First-principles data

Ti4CoAl7 in Imm2 by EAM (force field) (remark: without LO-TO splitting) => maximum zone-center phonon frequency (no LO-TO splitting) 300 cm-1
Ge2N2O in Cmc21, orthorhombic, -1.5% [001] uniaxial strain by vdW-DF-C09 => volume 13.4 Å³ per atom; vs experimental value: unstrained Ge2N2O (Cmc21): volume 13.68 Å³/atom (diffraction)
MnFeCo3Ni3 in P-4m2, tetragonal by SCAN => electronic density of states near the Fermi level (within about 0.2 eV) 0.682 states/eV per atom, spin polarization ratio near the Fermi energy -56.62 %, highest spin magnetic moment among all atomic sites 3.435 μB
Al5Ga3Te4Se4, 2D sheet by GGA-PBEsol (remark: doubtful) => VBM depth below vacuum 5.15 eV
Al4Sb3As in P-43m, cubic by AM05 => conduction-band effective mass 0.17 m_e
InGa3Se3S in P3m1, trigonal, -0.8% (0001) biaxial strain by PBE+D3(BJ) => E_strained − E_unstrained 1.224 meV atom⁻¹, mean in-plane stress σ_∥ (positive = tensile) -0.834 GPa
ScGe2SbTe5 in P3m1, trigonal, -1% (0001) biaxial strain by rev-vdW-DF2 => lattice constant a 4.173 angstrom, unit-cell parameter c 17.18 angstrom, density ρ 6.088 g/cc, mean distance to the closest neighbouring atom 2.919 angstrom, minimum first-shell distance around Sb 2.963 angstrom, distance from antimony to the furthest atom in its first coordination sphere 3.267 angstrom
WMoSe4 in P-6m2, +1% biaxial strain in the (0001) plane by GFN1-xTB (tight binding) (remark: doubtful: it relaxed to a cell whose proportions differ from the given one's by over 8%) => hole effective mass m_h* harmonically averaged over directions 0.631 m_e, E_strained − E_unstrained 2.125 meV atom⁻¹, mean in-plane stress σ_∥ (positive = tensile) 1.750 GPa
GaAlN2 in P3m1, trigonal by HSE => calculated E_g (direct) 3.909 eV
ScInN2 in P4/mmm by PET-OMat-S (machine-learned potential) (remark: without LO-TO splitting) => maximum zone-center phonon frequency (no LO-TO splitting) 499 cm-1
Zr2CIn MAX phase in P63/mmc by PW91 => volume 18.6 Å³ per atom
ZnPtO3 in Cmcm, orthorhombic, at a pressure of 6 GPa by SevenNet-l3i5 (machine-learned potential) => volume 10.3 Å³ per atom
TlMgLaMoO6 in F-43m by GGA-PBE => lattice constant a 8.011 angstrom, density ρ 7.228 g/cc, mean distance to the closest neighbouring atom 2.124 angstrom
In3Cu5O4 in Cm, monoclinic, at a pressure of 7.5 GPa by GGA-PBE => volume 15.0 Å³ per atom
HfMoN2 in P-3m1, trigonal, +0.8% (11-20) biaxial strain by r²SCAN => electronic density of states near the Fermi level (within about 0.2 eV) 0.278 states/eV per atom, average band velocity magnitude at E_F 3.888 10⁵ m/s, E_strained − E_unstrained 2.790 meV atom⁻¹, mean in-plane stress σ_∥ (positive = tensile) 5.240 GPa
MgHgH3F in Amm2, orthorhombic, at a pressure of 2 GPa by GGA-PBE => calculated energy band gap 0.32 eV
simple cubic antimony by PBE+D3(BJ) => K_0 62 GPa; vs experimental value: Sb (R-3m): bulk modulus 38.3 GPa (298 K)
L12 PdAu3 in Pm-3m, cubic by DFT-LDA => calculated energy band gap 0.00 eV
silver(I) chloride in Fm-3m, cubic, fixed AgBr cell by GW (G0W0 from PBE) => calculated energy band gap 2.38 eV; vs experimental value: unstrained AgCl (Fm-3m): band gap 3.2 eV (indirect)
TaNbCN in P3m1, trigonal by PET-MAD-S 1.6 (machine-learned potential) => VRH shear modulus G 62.72 GPa, Hill-averaged Young's modulus 171.9 GPa, C11 288.8 GPa, C12 177.6 GPa, C13 180.3 GPa, C33 350.8 GPa
Al4Te2SeS in P3m1, trigonal, fixed Ga4Te2SeS cell by PBE+D3 => calculated energy band gap 0.83 eV
purple plague (AuAl2), -0.5% [111] uniaxial strain by EAM (force field) (remark: without LO-TO splitting) => maximum zone-center phonon frequency (no LO-TO splitting) 192 cm-1
TaNb3C4 in C2/m, at 3 GPa by r²SCAN => electronic density of states near the Fermi level (within about 0.2 eV) 0.344 states/eV per atom
Zr3TaC4 in Pm-3m by MACE-MPA-0 (machine-learned potential) => VRH shear modulus G 206.8 GPa, Hill-averaged Young's modulus 506.8 GPa, C11 599.6 GPa, C12 160.9 GPa, C44 198.9 GPa
W2HfSi6 in C2/m, monoclinic by PET-OMat-S (machine-learned potential) => VRH shear modulus G 127.2 GPa, Hill-averaged Young's modulus 306.3 GPa
TaNbCo6 in P-6m2, hexagonal, biaxially strained by +2.4% in the (0001) plane, cell otherwise fixed by GGA-PBEsol => electronic density of states near the Fermi level (within about 0.2 eV) 1.027 states/eV per atom, E_strained − E_unstrained 24.54 meV atom⁻¹, mean in-plane stress σ_∥ (positive = tensile) 13.52 GPa
Sn2CGe in P-4m2, tetragonal by GGA-PBEsol (remark: without LO-TO splitting) => maximum zone-center phonon frequency (no LO-TO splitting) 473 cm-1
BaCu2S2 in I4/mmm, +2% uniaxial strain along [100] by RPBE => volume 20.6 Å³ per atom; vs experimental value: unstrained BaCu2S2 (Pnma): volume 19.67 Å³/atom (diffraction)
HfTiZr2Se8 in I-42m, tetragonal by GGA-PBE => volume 24.0 Å³ per atom
HgMnS2 in P3m1, trigonal by MACE-MPA-0 (machine-learned potential) => lowest optical phonon frequency at Γ (imaginary shown as negative) 24.73 cm-1
stishovite (silicon dioxide) in P42/mnm, tetragonal, at a pressure of 6 GPa by vdW-DF-cx (remark: doubtful: it includes the strain energy of another functional's geometry) => H − H(I4/mmm) -545.4 meV atom⁻¹
SnWO5 in Pm, monoclinic, +2.4% [100] uniaxial strain by SevenNet-0 (machine-learned potential) => volume 14.6 Å³ per atom